Relaxed structures from a DFT study of interstitial Ar in GaP (F-43m)

They can include metastable forms and reference structures, such as a clean host or a free molecule. Learned potentials proposed many of the starting structures, and made any amorphous part.

A periodic cell (ArGa27P27, charge +2), relaxed in r2SCAN with forces of up to 0.19 eV/Å left:
55
Lattice="-8.178 0 8.178 0 8.178 8.178 -8.178 8.178 0" pbc="T T T"
Ga -5.518 8.161 2.789
P -4.221 4.108 3.933
P -9.508 9.434 3.9
P -6.907 6.746 4.051
Ga -2.679 2.776 4.907
Ga -5.146 0.293 5.408
Ga -5.524 5.43 5.425
Ga -8.223 8.141 5.428
Ga -8.182 2.738 5.459
Ga -10.903 5.463 5.467
Ga -2.75 8.18 5.499
Ga -5.491 10.928 5.519
P -6.822 4.073 6.836
P -9.561 6.822 6.84
P -4.137 6.754 6.767
P -6.892 9.508 6.787
Ar -8.568 13.175 6.962
P -10.498 11.262 7.107
P -12.084 9.715 7.161
Ga -5.485 8.156 8.127
Ga -3.027 5.278 8.206
Ga -8.18 5.459 8.172
Ga -5.459 13.62 8.17
Ga -5.567 2.753 8.32
Ga -10.885 8.056 8.335
Ga -8.324 10.591 8.277
P -6.933 12.197 9.428
P -9.593 14.85 9.366
P -9.558 4.1 9.51
P -6.816 6.816 9.541
P -4.11 9.517 9.456
P -12.337 6.784 9.612
P -15.055 9.493 9.58
P -12.386 12.22 9.728
P -9.609 9.411 9.756
Ga -2.725 8.092 10.715
Ga -5.528 10.879 10.754
Ga -8.253 13.572 10.834
Ga -8.187 2.771 10.852
Ga -10.891 5.444 10.877
Ga -5.447 5.526 10.956
Ga -8.12 8.166 10.957
Ga -10.963 10.869 11.04
P -9.562 6.841 12.276
P -12.349 9.51 12.348
P -6.762 9.592 12.283
P -14.984 12.298 12.273
P -9.56 12.263 12.29
P -12.186 15.058 12.265
Ga -7.606 6.083 13.177
P -9.55 9.547 14.98
P -12.276 12.285 14.997
P -14.672 15.305 14.969
Ga -8.193 8.181 16.303
Ga -10.917 10.907 16.329

A periodic cell (ArGa64P64, charge +2), relaxed in r2SCAN:
129
Lattice="-10.904 0 10.904 0 10.904 10.904 -10.904 10.904 0" pbc="T T T"
Ga -2.738 5.437 2.74
Ga -5.467 8.166 2.742
P -9.476 9.472 3.933
P -12.345 12.322 3.936
P -4.116 4.066 4.07
P -6.84 6.79 4.073
Ga -10.847 10.963 4.969
Ga -8.176 2.728 5.447
Ga -2.756 2.715 5.435
Ga -5.465 5.44 5.439
Ga -8.189 8.153 5.439
Ga -13.459 8.348 5.41
Ga -5.442 0.015 5.452
Ga -10.887 5.461 5.454
Ga -2.733 8.171 5.464
Ga -5.447 10.925 5.484
Ga -10.885 16.362 5.477
P -6.815 4.088 6.815
P -9.547 6.823 6.835
P -4.103 6.799 6.802
P -6.858 9.53 6.795
P -14.983 12.258 6.834
P -12.276 14.948 6.787
Ar -8.634 13.152 6.885
P -12.117 9.686 7.146
P -10.539 11.259 7.174
Ga -8.169 0.009 8.167
Ga -10.893 2.733 8.167
Ga -5.448 2.735 8.18
Ga -13.619 5.45 8.17
Ga -2.731 5.443 8.161
Ga -8.166 5.455 8.181
Ga -16.357 8.189 8.17
Ga -5.458 8.171 8.164
Ga -10.875 8.057 8.339
Ga -8.318 10.591 8.294
Ga -13.748 10.93 8.338
Ga -11.217 13.485 8.282
P -6.916 12.211 9.446
P -9.591 14.882 9.435
P -9.536 4.101 9.537
P -6.806 6.818 9.549
P -4.097 9.542 9.505
P -17.706 12.27 9.537
P -14.986 14.998 9.547
P -12.259 17.703 9.502
P -12.305 6.758 9.614
P -15.05 9.502 9.613
P -9.581 9.38 9.774
P -12.419 12.224 9.77
Ga -2.72 8.175 10.849
Ga -5.494 10.904 10.832
Ga -10.897 16.306 10.828
Ga -8.15 2.752 10.878
Ga -10.887 5.433 10.93
Ga -5.423 5.477 10.897
Ga -16.375 10.918 10.929
Ga -8.211 13.594 10.865
Ga -5.463 16.346 10.903
Ga -8.111 8.107 11.023
Ga -13.652 8.158 10.957
Ga -10.941 10.862 11.028
Ga -13.697 13.695 11.022
P -20.43 12.281 12.213
P -4.14 12.285 12.181
P -6.842 14.965 12.225
P -9.52 17.665 12.18
P -12.261 20.448 12.2
P -12.279 4.097 12.259
P -15.017 6.791 12.292
P -9.549 6.804 12.305
P -17.709 9.526 12.257
P -12.308 9.501 12.348
P -6.778 9.565 12.286
P -15.002 12.259 12.305
P -9.544 12.262 12.286
P -17.695 15.016 12.257
P -12.238 15.027 12.285
P -14.96 17.747 12.257
Ga -10.873 2.746 13.548
Ga -19.056 10.938 13.543
Ga -2.769 10.913 13.491
Ga -10.889 19.041 13.492
Ga -8.132 5.521 13.595
Ga -8.175 10.902 13.64
Ga -10.905 13.631 13.64
Ga -5.478 13.618 13.598
Ga -16.285 13.678 13.598
Ga -8.19 16.331 13.6
Ga -13.575 16.423 13.623
Ga -16.29 19.129 13.623
Ga -10.911 8.153 13.68
Ga -13.657 10.898 13.682
P -17.654 12.278 14.932
P -20.436 15.054 14.929
P -12.28 6.783 15.019
P -15.026 9.529 15.023
P -9.539 9.541 14.996
P -12.266 12.266 14.997
P -6.811 12.266 14.992
P -9.541 14.995 14.992
P -14.925 15.053 14.976
P -17.659 17.777 14.978
P -12.189 17.783 14.989
P -14.932 20.515 14.987
Ga -18.497 14.216 15.829
Ga -8.156 8.198 16.342
Ga -13.608 13.65 16.343
Ga -16.113 16.592 16.31
Ga -10.901 10.905 16.356
P -12.265 9.539 17.708
P -14.974 12.282 17.707
P -9.536 12.27 17.712
P -12.255 15.005 17.712
P -17.46 15.243 17.663
P -20.427 17.732 17.702
P -14.801 17.909 17.736
P -17.705 20.455 17.71
Ga -16.357 13.619 19.048
Ga -19.087 16.35 19.041
Ga -10.902 8.179 19.065
Ga -13.623 10.902 19.067
P -12.266 12.277 20.42
P -15.013 14.997 20.42
P -17.715 17.694 20.417
P -20.432 20.441 20.419
Ga -10.892 10.91 21.756
Ga -13.63 13.64 21.776
Ga -19.067 19.077 21.774

A periodic cell (ArGa27P27, charge +2), relaxed in HSE06:
55
Lattice="-8.178 0 8.178 0 8.178 8.178 -8.178 8.178 0" pbc="T T T"
Ga -2.717 2.756 0.042
Ga -5.442 5.474 0.071
Ga -5.404 2.726 2.731
Ga -8.134 5.452 2.734
Ga -2.75 5.476 2.764
Ga -5.474 8.244 2.799
Ga -0.267 2.678 2.889
P -4.056 4.069 4.121
P -6.787 6.8 4.113
P -9.622 9.355 4.163
P -7.708 11.959 5.04
Ga -5.428 0.051 5.444
Ga -10.982 10.772 5.444
Ga -8.155 2.745 5.484
Ga -5.405 5.455 5.459
Ga -8.181 8.062 5.509
Ga -5.562 10.852 5.768
P -9.299 11.96 6.627
P -6.772 4.102 6.817
P -3.982 6.817 6.763
P -9.555 6.752 6.886
P -12.283 9.508 6.891
P -6.836 9.354 6.952
Ga -2.387 5.509 7.896
Ga -5.436 2.775 8.199
Ga -8.14 5.402 8.201
Ga -10.905 8.142 8.227
Ga -5.357 8.118 8.189
Ga -8.123 0.176 8.275
Ga -8.117 10.77 8.311
P -11.923 12.305 9.253
P -6.793 6.813 9.543
P -9.43 14.998 9.488
P -9.552 4.128 9.607
P -12.297 6.864 9.619
P -9.565 9.503 9.607
P -4.05 9.514 9.556
P -6.794 12.246 9.563
P -15.002 9.698 9.697
Ga -4.822 5.939 10.33
Ga -8.115 8.227 10.933
Ga -10.871 10.948 10.941
Ga -10.86 16.295 10.861
Ar -14.003 12.141 11.325
P -9.632 6.978 12.239
P -6.779 9.585 12.285
P -12.367 9.696 12.329
P -9.49 12.277 12.28
P -12.213 14.99 12.299
Ga -8.119 5.973 13.616
Ga -10.951 8.353 13.631
Ga -10.873 13.579 13.647
P -9.529 9.6 15.034
P -12.282 12.303 15.053
P -14.913 15.154 15.13

A periodic cell (ArGa27P27, charge +1, net moment 1 μB), relaxed in HSE06:
55
Lattice="-8.178 0 8.178 0 8.178 8.178 -8.178 8.178 0" pbc="T T T"
Ga -2.731 2.764 0.057
Ga -5.456 5.469 0.074
Ga -5.421 2.722 2.748
Ga -8.148 5.46 2.734
Ga -2.753 5.47 2.777
Ga -5.476 8.234 2.799
Ga -0.245 2.691 2.89
P -4.065 4.062 4.133
P -6.795 6.801 4.123
P -9.62 9.352 4.139
P -7.679 11.966 5.012
Ga -5.423 0.026 5.446
Ga -10.97 10.759 5.439
Ga -8.164 2.755 5.49
Ga -5.406 5.459 5.472
Ga -8.187 8.078 5.52
Ga -5.562 10.866 5.748
P -9.277 11.954 6.608
P -6.781 4.111 6.832
P -3.986 6.819 6.777
P -9.556 6.744 6.884
P -12.286 9.497 6.879
P -6.806 9.35 6.954
Ga -10.578 13.66 7.906
Ga -5.43 2.759 8.189
Ga -8.135 5.436 8.231
Ga -10.898 8.144 8.222
Ga -5.366 8.085 8.249
Ga -8.133 0.171 8.29
Ga -8.109 10.756 8.301
P -11.905 12.223 9.228
P -9.45 15 9.493
P -9.555 4.132 9.611
P -6.8 6.776 9.606
P -12.293 6.855 9.615
P -9.552 9.495 9.613
P -4.062 9.536 9.571
P -6.807 12.242 9.572
P -14.997 9.699 9.7
Ga -4.599 6.095 10.104
Ga -8.116 8.201 10.927
Ga -10.866 10.937 10.934
Ga -10.918 16.267 10.876
Ar -13.969 12.232 11.293
P -9.641 6.98 12.25
P -6.797 9.571 12.303
P -12.373 9.696 12.323
P -9.506 12.287 12.285
P -12.278 14.959 12.305
Ga -8.131 5.965 13.63
Ga -10.965 8.348 13.637
Ga -10.904 13.614 13.638
P -9.539 9.601 15.043
P -12.284 12.308 15.057
P -14.926 15.158 15.141

A periodic cell (ArGa27P27), relaxed in HSE06:
55
Lattice="-8.178 0 8.178 0 8.178 8.178 -8.178 8.178 0" pbc="T T T"
Ga -0.013 0.009 0.016
Ga -2.735 2.731 0.034
Ga -5.471 5.467 0.04
Ga -2.732 0.036 2.736
Ga -5.464 2.739 2.742
Ga -0.031 2.731 2.739
Ga -8.168 5.467 2.736
Ga -2.737 5.465 2.74
Ga -5.469 8.17 2.739
P -4.102 4.103 4.105
P -6.826 6.823 4.104
P -9.556 9.555 4.105
Ga -8.191 8.19 5.443
Ga -5.471 0.036 5.474
Ga -8.174 2.731 5.471
Ga -2.74 2.74 5.466
Ga -5.467 5.465 5.47
Ga -0.037 5.467 5.474
Ga -2.736 8.171 5.471
Ga -10.821 5.569 5.565
Ga -5.564 10.822 5.567
P -6.824 4.094 6.828
P -4.099 6.823 6.829
P -12.281 9.556 6.828
P -9.555 12.276 6.829
P -9.495 6.881 6.89
P -6.882 9.495 6.886
Ga -5.469 2.73 8.175
Ga -8.191 5.431 8.194
Ga -2.732 5.466 8.17
Ga -10.942 8.19 8.193
Ga -5.439 8.19 8.194
Ga -8.191 10.935 8.194
P -6.886 6.882 9.499
P -9.499 9.495 9.504
P -12.279 12.278 9.464
P -9.556 4.095 9.56
P -12.281 6.824 9.559
P -15.004 9.551 9.56
P -4.1 9.555 9.56
P -6.826 12.276 9.559
P -9.555 15 9.56
Ga -5.561 5.568 10.822
Ga -10.82 10.822 10.819
Ga -8.19 8.19 10.946
P -9.556 6.824 12.285
P -12.28 9.465 12.283
P -6.825 9.556 12.285
P -15.097 12.277 12.285
Ar -12.281 12.286 12.282
P -9.463 12.278 12.282
P -12.279 15.103 12.284
P -9.555 9.551 15.008
P -15.003 15 15.007
P -12.28 12.278 15.101

A periodic cell (ArGa27P27, charge +2), relaxed in DD-RSH-CAM:
55
Lattice="-8.178 0 8.178 0 8.178 8.178 -8.178 8.178 0" pbc="T T T"
Ga -2.717 2.757 0.043
Ga -5.441 5.473 0.071
Ga -5.403 2.726 2.73
Ga -8.134 5.453 2.732
Ga -2.751 5.475 2.762
Ga -5.475 8.248 2.8
Ga -0.265 2.683 2.893
P -4.055 4.068 4.121
P -6.785 6.8 4.111
P -9.622 9.353 4.165
P -7.704 11.963 5.036
Ga -5.428 0.052 5.444
Ga -10.982 10.773 5.447
Ga -8.156 2.745 5.484
Ga -5.404 5.455 5.458
Ga -8.181 8.058 5.509
Ga -5.566 10.856 5.767
P -9.29 11.965 6.619
P -6.771 4.102 6.815
P -3.981 6.816 6.765
P -9.556 6.75 6.886
P -12.284 9.508 6.896
P -6.838 9.352 6.952
Ga -10.555 13.685 7.887
Ga -5.438 2.775 8.201
Ga -8.139 5.4 8.199
Ga -10.906 8.139 8.228
Ga -5.361 8.111 8.193
Ga -8.123 0.18 8.281
Ga -8.119 10.77 8.311
P -11.913 12.298 9.243
P -9.432 14.997 9.487
P -9.549 4.129 9.606
P -6.796 6.804 9.552
P -12.3 6.866 9.622
P -9.57 9.503 9.608
P -4.05 9.511 9.556
P -6.794 12.246 9.561
P -15.003 9.707 9.703
Ga -4.816 5.931 10.324
Ga -8.116 8.227 10.933
Ga -10.874 10.948 10.943
Ga -10.864 16.289 10.864
Ar -14.001 12.142 11.323
P -9.64 6.983 12.236
P -6.779 9.586 12.285
P -12.373 9.704 12.33
P -9.488 12.277 12.278
P -12.221 14.982 12.302
Ga -8.119 5.981 13.616
Ga -10.956 8.357 13.631
Ga -10.871 13.577 13.646
P -9.529 9.6 15.035
P -12.282 12.304 15.051
P -14.91 15.159 15.137

A periodic cell (ArGa27P27, charge +1, net moment 1 μB), relaxed in DD-RSH-CAM with forces of up to 0.10 eV/Å left:
55
Lattice="-8.178 0 8.178 0 8.178 8.178 -8.178 8.178 0" pbc="T T T"
Ga -2.731 2.766 0.057
Ga -5.455 5.467 0.074
Ga -5.42 2.723 2.747
Ga -8.148 5.461 2.732
Ga -2.754 5.469 2.776
Ga -5.476 8.236 2.8
Ga -0.244 2.695 2.893
P -4.063 4.063 4.135
P -6.794 6.801 4.122
P -9.62 9.349 4.138
P -7.675 11.971 5.009
Ga -5.424 0.026 5.445
Ga -10.969 10.759 5.44
Ga -8.165 2.754 5.491
Ga -5.404 5.46 5.472
Ga -8.186 8.077 5.52
Ga -5.565 10.87 5.747
P -9.27 11.959 6.601
P -6.78 4.112 6.831
P -3.985 6.818 6.778
P -9.555 6.742 6.883
P -12.286 9.497 6.882
P -6.804 9.347 6.955
Ga -10.568 13.66 7.897
Ga -5.433 2.758 8.19
Ga -8.132 5.436 8.231
Ga -10.898 8.141 8.223
Ga -8.132 0.176 8.295
Ga -5.368 8.078 8.255
Ga -8.11 10.756 8.3
P -11.896 12.216 9.219
P -9.452 15 9.492
P -9.552 4.133 9.609
P -6.799 6.764 9.619
P -12.295 6.857 9.617
P -9.555 9.494 9.613
P -4.062 9.534 9.571
P -6.808 12.242 9.571
P -14.997 9.707 9.706
Ga -4.595 6.082 10.1
Ga -8.115 8.2 10.928
Ga -10.867 10.936 10.936
Ga -10.923 16.26 10.879
Ar -13.967 12.23 11.291
P -9.648 6.985 12.247
P -6.797 9.573 12.302
P -12.379 9.704 12.323
P -9.505 12.288 12.285
P -12.292 14.948 12.303
Ga -8.132 5.974 13.63
Ga -10.971 8.353 13.637
Ga -10.904 13.614 13.635
P -9.54 9.601 15.044
P -12.283 12.309 15.053
P -14.923 15.163 15.148

A periodic cell (ArGa27P27), relaxed in DD-RSH-CAM:
55
Lattice="-8.178 0 8.178 0 8.178 8.178 -8.178 8.178 0" pbc="T T T"
Ga -0.013 0.009 0.016
Ga -2.735 2.731 0.033
Ga -5.471 5.467 0.039
Ga -2.732 0.035 2.736
Ga -5.464 2.739 2.742
Ga -0.03 2.73 2.739
Ga -8.168 5.466 2.736
Ga -2.737 5.465 2.74
Ga -5.469 8.17 2.739
P -4.102 4.104 4.105
P -6.826 6.824 4.104
P -9.557 9.556 4.105
Ga -8.191 8.189 5.442
Ga -5.471 0.035 5.475
Ga -8.175 2.731 5.471
Ga -2.74 2.74 5.466
Ga -5.467 5.465 5.47
Ga -0.036 5.467 5.475
Ga -2.735 8.171 5.471
Ga -10.823 5.566 5.564
Ga -5.562 10.824 5.566
P -6.824 4.094 6.828
P -4.1 6.823 6.829
P -12.28 9.556 6.828
P -9.556 12.276 6.829
P -9.495 6.881 6.89
P -6.881 9.495 6.885
Ga -5.469 2.73 8.176
Ga -8.19 5.429 8.194
Ga -2.732 5.466 8.171
Ga -10.944 8.189 8.193
Ga -5.437 8.189 8.194
Ga -8.191 10.935 8.194
P -6.886 6.882 9.498
P -9.5 9.495 9.504
P -12.279 12.278 9.467
P -9.556 4.095 9.56
P -12.281 6.824 9.559
P -15.004 9.551 9.559
P -4.1 9.556 9.56
P -6.826 12.276 9.559
P -9.555 15 9.559
Ga -5.56 5.566 10.824
Ga -10.822 10.823 10.822
Ga -8.19 8.189 10.948
P -9.556 6.824 12.285
P -12.28 9.468 12.283
P -6.824 9.556 12.285
P -15.095 12.278 12.285
Ar -12.281 12.287 12.282
P -9.466 12.279 12.282
P -12.279 15.101 12.284
P -9.555 9.551 15.008
P -15.003 15 15.007
P -12.28 12.279 15.099
